orthorhombic Ba2HgSb2 (space group Cmc21) | r²SCAN | r2SCAN-calculated gap in the absence of spin-orbit effects: 0.32 eV
cubic MoSi (space group P213) | r²SCAN | plasma frequency ωp: 3.85 eV | rms electron group velocity at EF: 3.66 ×10⁵ m/s | ρ0 × λ: 12.4 ×10⁻¹⁶ Ω m²
monoclinic Zr2V2C3 (space group C2/m) | r²SCAN | ⟨V_Bader⟩(Zr): 13.3 Å³ | ⟨V_Bader⟩(V): 10.5 Å³ | ⟨V_Bader⟩(C): 13.2 Å³
tetragonal Ta4Ru5Al (space group P4/mmm) | r²SCAN | magnetic moment per atom: 0.07 Bohr magnetons per atom
SrNiGaGe2 (space group I-4m2) | r²SCAN | worst-axis ρ0λ: 30.8 ×10⁻¹⁶ Ω m²
Pd3V2S8 (space group Pbam) | r²SCAN | splitting of the top two valence bands: 0.00 eV
orthorhombic NaLiCdBr4 (space group Imma) | r2SCAN+rVV10 | E_above_hull: 22 meV atom⁻¹ | cohesive energy: 2.87 eV atom⁻¹ | mass per unit volume: 4.05 g cm⁻³
orthorhombic CoVSe4 (space group Pmn21) | r2SCAN+rVV10 | cobalt 3d occupation number per atom: 7.7 | occupied Co 3d band center relative to the Fermi level: -2.20 eV | vanadium 3d occupation number per atom: 3.8 | occupied V 3d band center relative to the Fermi level: -2.53 eV | selenium 4p occupation number per atom: 4.3 | occupied Se 4p band center relative to the Fermi level: -3.46 eV
orthorhombic CaLaAgSi3 (space group Fmmm) | r²SCAN | R at λ = 450 nm: 42 % | R at λ = 550 nm: 47 % | R at λ = 633 nm: 41 % | R at λ = 650 nm: 40 %
monoclinic LiAg2NpCl8 (space group P2/m) | r2SCAN+rVV10 | atomic volume: 24.5 A^3/atom
Co4MnSe8 (space group F-43m) | r²SCAN (remark: metallic, and in good metals electrons carry most of the heat) | Pugh's ratio B/G: 2.23 | longitudinal acoustic velocity: 4.21 km/s | vt: 2.23 km/s | average sound velocity: 2.49 km/s | Debye temperature θD: 276 K | κph,min: 0.67 W m⁻¹ K⁻¹
monoclinic Ba3P2S8 (space group P21/c) | r2SCAN+rVV10 | ⟨V_Bader⟩(Ba): 26.5 Å³ | ⟨V_Bader⟩(P): 9.8 Å³ | ⟨V_Bader⟩(S): 29.3 Å³
monoclinic La2NiGaO6 (space group C2/m) | r2SCAN+U | elastic constant C44: 60.9 GPa | elastic constant C55: 85.5 GPa | elastic constant C66: 33.6 GPa | elastic constant C15: -28.5 GPa | elastic constant C25: -3.1 GPa | elastic constant C35: -12.2 GPa
rhombohedral ordered CsMg0.75Cd0.25F3 (space group R-3m) | r²SCAN | Pugh's ratio B/G: 2.08 | longitudinal acoustic velocity: 4.30 km/s | vt: 2.33 km/s | average sound velocity: 2.60 km/s | Debye temperature θD: 303 K | κph,min: 0.76 W m⁻¹ K⁻¹
tetragonal ScZr2Rh (space group P4mm) | r²SCAN | shear modulus μ: 42.7 GPa | E: 113 GPa | Poisson ratio: 0.32 | mass per unit volume: 6.73 g cm⁻³ | hydrostatic bulk modulus: 103 GPa | AU: 0.23
orthorhombic CaCuScTe2S (space group Cmcm) | HSE06 | computed E_gap: 0.98 eV
orthorhombic Sc6Ir5Ge (space group Immm) | r²SCAN | scandium 3d occupation number per atom: 1.9 | occupied Sc 3d band center relative to the Fermi level: -2.98 eV | iridium 5d occupation number per atom: 8.1 | occupied Ir 5d band center relative to the Fermi level: -3.11 eV | germanium 4s occupation number per atom: 1.5 | occupied Ge 4s band center relative to the Fermi level: -9.26 eV
hexagonal DyPdIn (space group P-62m) | r²SCAN | Bader partial charge averaged over Dy sites: 1.57 e | Bader partial charge averaged over Pd sites: -1.36 e | Bader partial charge averaged over In sites: -0.21 e
triclinic OsCl2F3 (space group P-1) | r2SCAN+rVV10 | absolute value of the spin moment μS at the Os site (SOC included): 1.14 μB | absolute value of the spin moment μS at the Cl site (SOC included): 0.17 μB
monoclinic Sr3Ir2Ge4 (space group C2/m) | r²SCAN | distance between the nearest iridium and germanium atoms: 2.45 Å | distance between the nearest strontium and germanium atoms: 3.19 Å
monoclinic C10H11N3O (space group Cc) | r2SCAN+rVV10 | E_above_hull: 244 meV atom⁻¹ | cohesive energy: 4.86 eV atom⁻¹ | mass per unit volume: 1.35 g cm⁻³
Ta3AlC2 (space group P63/mmc) | r²SCAN | R at λ = 450 nm: 57 % | R at λ = 550 nm: 61 % | R at λ = 633 nm: 57 % | R at λ = 650 nm: 56 %
InGaCrF6 (space group C2) | r2SCAN+U | shear modulus μ: 11.4 GPa | E: 30.7 GPa | Poisson ratio: 0.34 | mass per unit volume: 3.90 g cm⁻³ | hydrostatic bulk modulus: 29.5 GPa | AU: 0.95
monoclinic YAg3P2S8 (space group C2/c) | r2SCAN+SOC | valence-band spin-splitting energy: 0.00 meV | valence-band spin-splitting constant: 0.00 eV Å | conduction-electron spin splitting: 0.00 meV | linear spin-splitting coefficient of the conduction band: 0.00 eV Å
tetragonal AcTaS4 (space group I41/amd) | r2SCAN+rVV10 | splitting of the top two valence bands: 0.15 eV
tetragonal InPS4 (space group I-4) | r2SCAN+SOC | band gap Eg including spin-orbit coupling (r2SCAN): 2.87 eV [experiment: band gap = 3.44 eV]
Ca2PtAu3Ga4 (space group P-4m2) | r²SCAN | worst-axis ρ0λ: 65.0 ×10⁻¹⁶ Ω m²
hexagonal LiClO4·3H2O (space group P63mc) | r2SCAN+rVV10 | average electron effective mass: 0.59 mₑ
Ir2ZnGe (space group P4/mmm) | r²SCAN | Bader partial charge averaged over Ir sites: -0.67 e | Bader partial charge averaged over Zn sites: 0.69 e | Bader partial charge averaged over Ge sites: 0.65 e
monoclinic Ac4RhO7 (space group C2/m) | r²SCAN | electronic density of states N(EF) with SO coupling: 0.15 per eV per atom
tetragonal SrCu6P2 (space group P4/mmm) | r²SCAN | ⟨V_Bader⟩(Sr): 18.5 Å³ | ⟨V_Bader⟩(Cu): 12.4 Å³ | ⟨V_Bader⟩(P): 21.7 Å³
orthorhombic YCo2RhB2 (space group Cmmm) | r²SCAN | bulk modulus: 210 GPa